Simulation summary

Formula, Space group, System, Method, Remark, Result, experiment
GeSb2S4, "I-4m2, #119", -, PET-OMat-S (machine-learned potential), doubtful: it includes the strain energy of another functional's geometry, formation enthalpy -0.14 eV/atom, -
TlInI2, P4/mmm, -, WC, -, theoretical minimum direct band gap 1.257 eV, -
Ge2SbGaTe5, P3m1, at 1 GPa, rev-vdW-DF2, -, lattice parameter a 4.169 Å; lattice parameter c 16.53 Å; ρ 6.508 g/cc; mean nearest-neighbor separation 2.914 Å; shortest center-to-vertex distance in the Ge coordination polyhedron 2.922 Å; distance from germanium to the furthest atom in its first coordination sphere 2.971 Å, -
Li3FeN2, "Ibam, #72", +5.4% [001]/[100] shear strain, RPBE, -, magnetization M 0.17 μB per atom, -
KC, "I41/acd, #142", -, HSE06@PBE, -, theoretical minimum direct band gap 4.513 eV, -
h-BN, -, at a pressure of 1.5 GPa, DFT (LDA), -, mean atomic volume 8.4 Å^3/atom, BN (P63/mmc) at ambient pressure: volume = 9.04 Å³/atom (diffraction)
SnGeSi6, "R3m, #160", ε_biax = +2.4% in the (0001) plane, GFN1-xTB (tight binding), -, mean atomic volume 23.9 Å^3/atom, -
Sn4S7Se, "P3m1, #156", under uniaxial strain of +1.5% in the [0001] direction, r2SCAN+D3(BJ), -, directionally averaged hole effective mass (harmonic mean) 0.552 m₀, -
cubic ReO3, "Pm-3m, #221", ε_biax = +0.5% in the (110) plane, TPSS, -, theoretical band-gap energy 0.00 eV, "unstrained ReO3 (Pm-3m): band gap = 0 eV (a metal, no gap)"
stannite Cu2MnSnS4, "I-42m, #121", ε_biax = +2.25% in the (001) plane, DFT-PBEsol, -, εzz (z normal to the (001) plane) -3.050 %, -
NaLaZr2O6, "Imm2, #44", -, HSE06@PBE, -, theoretical minimum direct band gap 5.763 eV, -
InGaPAs, Pmm2, -, PET-OMAD-S (machine-learned potential), without LO-TO splitting, maximum zone-center phonon frequency (no LO-TO splitting) 315 cm⁻¹, -
Pb3HfTi2O9, "Pm, #6", -, DFT-PBEsol, doubtful, average electron effective mass 1.04 m₀, -
Co2PdNi2, "R-3m, #166", ε_biax = +2% in the (0001) plane, SevenNet-l3i5 (machine-learned potential), -, mean atomic volume 12.1 Å^3/atom, -
HfVO4, "R-3m, #166", -, CHGNet 0.3.0 (machine-learned potential), -, mean atomic volume 10.1 Å^3/atom, -
CoCu, "P3m1, #156", -, DFT-PBE, -, magnetization M 0.82 μB per atom, -
HfNbS4, -, "2D form, biaxial in-plane strain ε = +2%", DFT-PBEsol, -, electronic density of states near the Fermi level (within about 0.2 eV) 0.484 states/eV per atom, -
VRh3, "Pm-3m, #221", -, LAK, -, electronic density of states near the Fermi level (within about 0.2 eV) 0.529 states/eV per atom; ⟨vF⟩ 5.237 10⁵ m/s, -
HfWO4, "Pc, #7", "+3% uniaxial deformation along [001], cell otherwise fixed", PW91, -, electronic density of states near the Fermi level (within about 0.4 eV) 0.367 states/eV per atom, -
Sc4Ga3BN8, Pm, -, GLLB-SC, -, average electron effective mass 0.34 m₀, -
Pb8S3Se3Te2, "Pm, #6", -, revTPSS, doubtful: it includes the strain energy of another functional's geometry, formation enthalpy -0.49 eV/atom, -
WCo, P-6m2, on the lattice of WRu, SCAN, -, theoretical band-gap energy 0.00 eV, -
Al4PAs2Sb, "Pmm2, #25", -, GW (G₀W₀@PBE), -, theoretical minimum direct band gap 1.411 eV, -
Sr2ZrSnO6, "Fm-3m, #225", -, rigid-ion Morse (force field), -, ΔE relative to P4/mbm 7.95 meV/atom, -
L11 CuPt, "R-3m, #166", in the NiPt lattice, DFT-PBE, -, ⟨vF⟩ 7.521 10⁵ m/s, -
ferroelectric LiNbO3, "R3c, #161", "under biaxial strain of +2.4% in the (11-20) plane, other dimensions fixed", PET-MAD-S 1.6 (machine-learned potential), -, energy relative to the unstrained structure 9.606 meV/atom; average in-plane stress (tensile positive) 5.631 GPa, -
Ba2Fe4P3Br3, Amm2, -1.5% uniaxial strain along [100], DFT-PBEsol, -, theoretical band-gap energy 0.00 eV, -
PbZnSnSe4, "I-4, #82", under uniaxial strain of +1% in the [001] direction, DFT (r2SCAN), -, lattice parameter a 5.668 Å; lattice parameter c 13.79 Å; ρ 5.301 g/cc; mean nearest-neighbor separation 2.565 Å; shortest center-to-vertex distance in the Zn coordination polyhedron 2.488 Å; distance from zinc to the furthest atom in its first coordination sphere 2.488 Å, -
HgAl2Te4, "I-4, #82", at a pressure of 2 GPa, DFT-PBEsol, -, theoretical minimum direct band gap 1.272 eV, -
PbGeSi2O8, "C2, #5", -, DFT-PBEsol, -, mean atomic volume 15.1 Å^3/atom, -
Co2Ni2SiGe3, "Pm, #6", under uniaxial strain of -3% in the [010] direction, DFT-PBEsol, -, distance from nickel to the furthest atom in its first coordination sphere 2.855 Å; strain averaged over the two transverse directions 1.225 %, -
diamond (C), -, ε_biax = +1% in the (001) plane, DFT (r2SCAN), -, lowest optical-branch frequency at the BZ center (negative for an imaginary mode) 1297 cm⁻¹, -